Calculated properties

Within HSE06, Mn3Sn(PO4)6 (P1) is found to have a size of the largest magnetic moment inside any manganese atomic sphere of 2.58 Bohr magnetons and a size of the largest magnetic moment inside any oxygen atomic sphere of 0.20 Bohr magnetons.
MgGe4V8O16F8 (P1) was studied in HSE06, where its size of the largest magnetic moment inside any vanadium atomic sphere equals 2.01 Bohr magnetons.
Within HSE06, YBr (R-3m) is found to have a size of the largest magnetic moment inside any yttrium atomic sphere of 0.15 Bohr magnetons.
Within HSE06, La2NiRuO6 (P21/c) is found to have a size of the largest magnetic moment inside any nickel atomic sphere of 1.69 Bohr magnetons and a size of the largest magnetic moment inside any ruthenium atomic sphere of 1.16 Bohr magnetons.
La6FeCl11 (C2/m) was studied in HSE06, where its size of the largest magnetic moment inside any iron atomic sphere equals 1.52 Bohr magnetons and its size of the largest magnetic moment inside any lanthanum atomic sphere equals 0.11 Bohr magnetons.
CuMg4O5 (I4/mmm) was studied in HSE06, where its size of the largest magnetic moment inside any copper atomic sphere equals 0.78 Bohr magnetons.
Within HSE06, Li2CuO2 (Immm) is found to have a size of the largest magnetic moment inside any copper atomic sphere of 0.70 Bohr magnetons and a size of the largest magnetic moment inside any oxygen atomic sphere of 0.15 Bohr magnetons. As measured, it has an ordered moment of 0.92 μB (for Cu, very low temperature) and an ordered moment of 0.11 μB (for O, at 2 K, by neutron diffraction, on a single crystal).
TlIrTeO6 (Imma) was studied in HSE06, where its size of the largest magnetic moment inside any iridium atomic sphere equals 0.80 Bohr magnetons.
Within HSE06, Dy2Cu(SO4)2(TeO3)2 (P-1) (remark: 4f moments left out) is found to have a size of the largest magnetic moment inside any copper atomic sphere of 0.76 Bohr magnetons.
ZnCoP2O7 (C2) was studied in HSE06, where its size of the largest magnetic moment inside any cobalt atomic sphere equals 2.64 Bohr magnetons.
BaCu2O3 (Cmmm) was studied in HSE06, where its size of the largest magnetic moment inside any copper atomic sphere equals 0.66 Bohr magnetons.
Within HSE06, Fe2IrO6 (Pnnm) is found to have a size of the largest magnetic moment inside any iron atomic sphere of 3.92 Bohr magnetons, a size of the largest magnetic moment inside any iridium atomic sphere of 1.09 Bohr magnetons and a size of the largest magnetic moment inside any oxygen atomic sphere of 0.29 Bohr magnetons.
Within HSE06, Li2Ca3N6 (Pmma) is found to have a size of the largest magnetic moment inside any nitrogen atomic sphere of 0.27 Bohr magnetons.
Within HSE06, CuMnTaO6 (P42nm) is found to have a size of the largest magnetic moment inside any manganese atomic sphere of 2.60 Bohr magnetons, a size of the largest magnetic moment inside any copper atomic sphere of 1.12 Bohr magnetons and a size of the largest magnetic moment inside any oxygen atomic sphere of 0.15 Bohr magnetons.
Within HSE06, KNiFeF6 (P312) is found to have a size of the largest magnetic moment inside any iron atomic sphere of 4.13 Bohr magnetons and a size of the largest magnetic moment inside any nickel atomic sphere of 1.76 Bohr magnetons.
Within HSE06, Fe9O10 (P-1) is found to have a size of the largest magnetic moment inside any iron atomic sphere of 3.96 Bohr magnetons and a size of the largest magnetic moment inside any oxygen atomic sphere of 0.15 Bohr magnetons.